B2 NaI; LDA; hole mass (harmonic mean over directions): 0.658 m_e
InBSb₂ [R3m]; PET-OMat-S (machine-learned potential) (remark: without LO-TO splitting); top optical phonon: 492 cm-1
CaPt₅ [P6/mmm], under biaxial strain of -2% in the (11-20) plane; r²SCAN; density of states within about 0.2 eV of the Fermi level: 0.503 states/eV per atom
ordered PdSe₁.₅S₀.₅ [P2₁], -1% axial strain in the [010] direction; rev-vdW-DF2; energy relative to the unstrained cell: 0.814 meV/atom; uniaxial stress, positive in tension: -1.398 GPa
2H-WSe₂, -1% axial strain in the [1-100] direction; PBE+D3(BJ); hole mass (harmonic mean over directions): 0.851 m_e; energy relative to the unstrained cell: 1.251 meV/atom; uniaxial stress, positive in tension: -1.984 GPa; vs experiment: WSe2 (monolayer, P63/mmc): hole mass 0.45 m_e (monolayer, temperature dependence of Shubnikov-de Haas oscillation amplitude)
ordered Sn₀.₅Ge₀.₂₅Si₀.₂₅Se₂ [Cmm2]; PBE; volume: 26.9 Å³/atom
In₂Bi [Fd-3m]; PET-OMat-S (machine-learned potential); energy of formation: 0.14 eV/atom
PbSnSTe [Pmmn]; PBE; lattice constant a: 4.360 Å; lattice constant b: 6.246 Å; lattice constant c: 8.770 Å; density: 6.752 g/cm³; mean distance to the nearest neighbour: 2.993 Å
γ-TiAl; SCAN (remark: without LO-TO splitting); top optical phonon: 271 cm-1
RuMn3O8 [Pm], +1.6% uniaxial strain along [100], other dimensions held; MACE-MPA-0 (machine-learned potential) (remark: not the ground state); energy relative to the unstrained cell: 0.843 meV/atom; uniaxial stress, positive in tension: 1.465 GPa
GeSc₂Te₄, isolated sheet; PBEsol; mean distance to the nearest neighbour: 2.867 Å; height between the outermost atoms: 10.29 Å; lattice constant a: 4.109 Å; mean distance from the Sc site to its 6 nearest neighbours: 2.927 Å
PbSe, isolated sheet; HSE03; theoretical band gap: 1.53 eV
ScZnInO4 [R3m]; MACE-MPA-0 (machine-learned potential); elastic constant C44: 48.34 GPa; Poisson's ratio (Hill average): 0.335; longitudinal speed of sound in a polycrystal: 6.202 km/s; transverse speed of sound in a polycrystal: 3.092 km/s; elastic Debye temperature: 438.2 K
KCaI₃ [P4/mbm], at the lattice parameters of KSrI₃; HSE06@PBE; theoretical smallest direct gap: 4.418 eV
Cd2Mn2O7 [Fd-3m]; MACE-MPA-0 (machine-learned potential); bulk modulus: 129 GPa
Zr₄N₄SO [Cm]; PBE; density: 4.540 g/cm³; mean distance to the nearest neighbour: 2.100 Å; lattice constant a: 5.543 Å; lattice constant b: 11.30 Å; lattice constant c: 5.529 Å; β of the conventional cell: 97.70 °
In5P3As2 [I-4m2]; PBE; lowest optical phonon at the zone centre (negative if imaginary): 43.32 cm⁻¹
karrooite (MgTi2O5) [Cmcm], +1% biaxial strain in the (100) plane; PET-OMAD-S (machine-learned potential); volume: 11.4 Å³/atom; vs experiment: unstrained MgTi2O5 (Cmcm): volume 11.37 Å³/atom (diffraction)
Pb₂Si₃C₅ [Cm]; PET-OMat-S (machine-learned potential); energy of formation: 0.55 eV/atom
HfMn2 [P63/mmc]; revPBE; density of states within about 0.4 eV of the Fermi level: 1.270 states/eV per atom
ordered TaGa₀.₅Al₀.₅ [Pmmm], under biaxial strain of -1.5% in the (001) plane; PBEsol; volume: 15.9 Å³/atom
LaAsO3 [P21/m]; PBE; lowest optical phonon at the zone centre (negative if imaginary): 21.56 cm⁻¹
Sc₂PbZrO₆ [R32]; PBEsol; energy of formation: -2.91 eV/atom
ZrTi3Te4P2, sheet, +3% biaxial strain in its plane; PBEsol; work function: 5.17 eV
WMo₂ [Fmmm], under biaxial strain of -0.75% in the (001) plane; PBE; longest distance from W to its first shell of neighbours: 2.755 Å; strain normal to the (001) plane: 0.663 %
ordered SrZr₀.₅Hf₀.₅O₃ [P4/mmm]; HSE06@PBE; theoretical band gap: 5.30 eV
Y₃NiAlS₇ [P6₃], ferromagnetic (0001) planes stacked antiferromagnetically; LDA; largest spin moment on one atom: 1.014 μB
LiPb2ReO6 [Fm-3m]; PBEsol (remark: without LO-TO splitting); top optical phonon: 821 cm-1
ordered W₀.₅Mo₀.₅SeTe [P-6m2]; rev-vdW-DF2; mean electron mass: 0.70 m_e
ZnGeO₂ [P4mm], at the lattice parameters of SnGeO₂; rev-vdW-DF2; theoretical smallest direct gap: 2.115 eV
LiAg₂Al [Fm-3m]; PET-MAD-S 1.6 (machine-learned potential); bulk modulus: 78 GPa
C15 LaAl₂; vdW-DF-cx; volume: 22.0 Å³/atom